Task: estimate the MS2 result for zircon-type YAsO4 (I41/amd).
Answer: calculated E_gap 4.44 eV

Q: What does PBE give for the (010) surface of SnGeSeTe (Cm) (4.2 Å film)?
A: The calculated E_gap is 0.65 eV.

Task: estimate the HSE06@PBE result for BiInO8SbTa (Cm).
Answer: calculated E_gap 3.46 eV

Q: What does r2SCAN+rVV10 give for the (10-10) surface of iron palladium (FePd) (P6_3/mmc) (4.6 Å thick film)?
A: The calculated E_gap is 0.00 eV.

Task: estimate the HSE06 result for BaO6SrZr2 (I4mm).
Answer: calculated E_gap 4.76 eV

Task: estimate the HSE06@PBE result for the (11-20) surface of AlAsInP (P3m1) (10.3 Å thick film).
Answer: calculated E_gap 1.87 eV

Q: What does HSE06@PBE give for Al2NbO8Ta (Cm)?
A: The calculated E_gap is 5.61 eV.

Task: estimate the PBE+D3(BJ) result for the (111) surface of cubic silver(I) oxide (Pn-3m) (8.2 Å thick film).
Answer: calculated E_gap 0.54 eV
Experimentally, bulk Ag2O (Pn-3m) has a band gap of 1.2 eV.

Q: What does PBE+D3(BJ) give for MgZnSi2O6 (I222)?
A: The calculated E_gap is 4.12 eV.

Task: estimate the HSEsol result for the (101) surface of SrBaH4 (P4/mmm) (3.5 Å film).
Answer: calculated E_gap 3.39 eV

Q: What does WC give for a (111) film of SrH2 (about 10 Å thick, with Cl for the outermost H)?
A: The calculated E_gap is 1.92 eV.

Task: estimate the HSE06@PBE result for the (11-20) surface of HgZnS2 (P3m1) (3.9 Å film).
Answer: calculated E_gap 3.24 eV

Task: estimate the HSE06@PBE result for BeCd2HgSe4 (Pm).
Answer: calculated E_gap 1.13 eV

Q: What does AM05 give for Os4GeSn3 (R3) (remark: doubtful: the gap is so narrow that the bands may be crossed or inverted)?
A: The calculated E_gap is 0.08 eV.

Q: What does LDA give for the (010) surface of IrAl3 (C2/m) (7.3 Å film)?
A: The calculated E_gap is 0.00 eV.

Q: What does HSE06@PBE give for the (11-20) surface of GaInN2 (P3m1) (6.7 Å thick film)?
A: The calculated E_gap is 1.79 eV.
In the lab, In0.5Ga0.5N (alloy, wurtzite, P63mc) shows a band gap of 1.75 eV (film, 295 K, optical absorption).

Task: estimate the PBE result for the (111) surface of A15 tungsten (5.5 Å thick film).
Answer: calculated E_gap 0.00 eV
In the lab, bulk W (β, Pm-3n) shows a band gap of 0 eV (a metal, no gap).

Q: What does PBE give for the (11-20) surface of InN4ScY2 (R-3m) (5.0 Å thick film)?
A: The calculated E_gap is 0.34 eV.

Task: estimate the HSEsol result for the (11-20) surface of Ge2Se2SnTe (P3m1) (4.1 Å thick film).
Answer: calculated E_gap 1.53 eV

Task: estimate the GW (G0W0@PBE) result for Br2Cl2LiNa3 (Cmm2).
Answer: calculated E_gap 7.13 eV

Task: estimate the PBE0@PBE result for the (001) surface of moganite (silica) (10.3 Å thick film).
Answer: calculated E_gap 4.74 eV
In the lab, bulk SiO2 (phase not stated) shows a band gap of 9.1 eV (298 K).

Q: What does WC give for C3Hf2Zr (P-3m1)?
A: The calculated E_gap is 0.00 eV.

Q: What does PBE give for C2HfSi (R3m)?
A: The calculated E_gap is 1.26 eV.

Q: What does PBE give for the (010) surface of AlGa2NP2 (Cm) (5.5 Å thick film)?
A: The calculated E_gap is 0.80 eV.